With r2SCAN+rVV10, we obtain for hexagonal Na₃Ca₃GaSb₄ (P6₃mc, hexagonal) an atomic volume of 29.6 Å³ per atom. With r²SCAN, we obtain for Hf5Co2 (C2/c) an atomic volume of 19.0 Å³ per atom. Calculations on TaVWMo (F-43m) with r²SCAN yield an atomic volume of 15.6 Å³ per atom. In the lab, KCd(NO2)3 (R3) shows a volume of 13.80 Å³/atom (diffraction). Calculations on KCd(NO2)3 (R3) with r²SCAN yield an atomic volume of 13.7 Å³ per atom. Calculations on hexagonal MnCo₃ (P-6m2, hexagonal) with r²SCAN yield an atomic volume of 11.5 Å³ per atom. Calculations on Pb3SnBr6Cl2 (C2/m) with r2SCAN+rVV10 yield an atomic volume of 34.4 Å³ per atom. When MnTe (Fm-3m) is measured, the volume is 26.73 Å³/atom (diffraction). Calculations on NaCl-type MnTe with r2SCAN+rVV10 yield an atomic volume of 24.3 Å³ per atom. Calculations on La6Au2Zn (Immm) with r²SCAN yield an atomic volume of 31.1 Å³ per atom. When Zr3Sn (Pm-3n) is measured, the volume is 22.31 Å³/atom (diffraction). Calculations on cubic Zr₃Sn (Pm-3m, cubic) with r²SCAN yield an atomic volume of 22.3 Å³ per atom. Calculations on cubic MgNbIrZn (F-43m, cubic) with r²SCAN yield an atomic volume of 15.6 Å³ per atom. With r²SCAN, we obtain for trigonal Sc₃Ru₂Pt (P-3m1, trigonal) an atomic volume of 16.6 Å³ per atom. Calculations on monoclinic Ag₂VBr₆ (C2/c, monoclinic) with r2SCAN+U+rVV10 yield an atomic volume of 32.0 Å³ per atom.